{"compound": "TlBO3", "space_group": "#167", "system": "temperature: 300", "method": "Boltzmann equation in PET-MAD (on a structure that the potential relaxed and DFT didn't)", "mean lattice thermal conductivity at 300 K by the Boltzmann equation in a learned potential [W/(m K)]": 6.30, "lattice thermal conductivity in its best direction at 300 K by the Boltzmann equation in a learned potential [W/(m K)]": 6.90, "lattice thermal conductivity in its worst direction at 300 K by the Boltzmann equation in a learned potential [W/(m K)]": 6.00, "ratio of the best direction's lattice thermal conductivity to the worst's at 300 K by the Boltzmann equation in a learned potential": 1.14, "mean lattice thermal conductivity with one isotope of each element at 300 K by the Boltzmann equation in a learned potential [W/(m K)]": 6.40, "mean width of the phonons, as a share of their frequency, at 300 K by the Boltzmann equation in a learned potential [%]": 2.0}
{"compound": "titanium sesquioxide", "space_group": "#115", "system": "wavelength: 633, thickness: 10", "method": "PBEsol, for the best-conducting or the mean polarisation", "energy of the lowest plasmon for the best-conducting or the mean polarisation [eV]": 0.63, "photon energy at which transitions between bands give an ε2 of 1 for the best-conducting or the mean polarisation [eV]": 0.72}
{"compound": "NaAsSe2", "space_group": "#9", "method": "r²SCAN+rVV10", "volume [Å³ per atom]": 25.8, "lab value": "NaAsSe2 (Pc): volume = 25.47 Å³/atom (100 K, diffraction)"}
{"compound": "Li2CaMgCl6", "space_group": "#146", "method": "r²SCAN", "net moment [μB per atom]": 0.00}
{"compound": "Ni2AsPo2", "space_group": "#194", "method": "r²SCAN+rVV10", "net moment [μB per atom]": 0.00}
{"compound": "Ag2In3Pb", "space_group": "Fmm2", "method": "r²SCAN", "density [g/cm³]": 9.05, "energy above competing phases [meV/atom]": 43, "cohesive energy [eV/atom]": 2.63, "states at Fermi level [per eV per atom]": 0.35}
{"compound": "Zn3WN4", "space_group": "#215", "system": "temperature: 300", "method": "Boltzmann equation in PET-MAD, on a structure that the potential relaxed and DFT didn't", "share of the lattice thermal conductivity that is tunnelling between modes at 300 K by the Boltzmann equation in a learned potential [%]": 1, "share of the heat-carrying phonons' scattering that is by four-phonon collisions at 300 K by the Boltzmann equation in a learned potential [%]": 8, "free path beyond which half of the heat is carried at 300 K by the Boltzmann equation in a learned potential [nm]": 172.8}
{"compound": "Bi2TeCl", "space_group": "#166", "method": "r²SCAN+rVV10", "energy of formation [eV per atom]": -0.52}
{"compound": "ThCoSi", "space_group": "#129", "method": "r²SCAN", "largest atomic moment [μB]": 1.03, "magnetisation [T]": 0.25, "size of the spin polarisation at Fermi level [%]": 76, "lead of parallel spins over the best other order [meV per magnetic atom]": 22.6}
{"compound": "OsO2Cl", "space_group": "P4/mmm", "method": "r²SCAN", "net moment [μB per atom]": 0.00}
{"compound": "RbTlWO4", "space_group": "#12", "method": "r²SCAN", "volume [Å³ per atom]": 20.7}
{"compound": "MgThN2", "space_group": "P3m1", "method": "r²SCAN+rVV10", "calculated band gap [eV]": 2.58}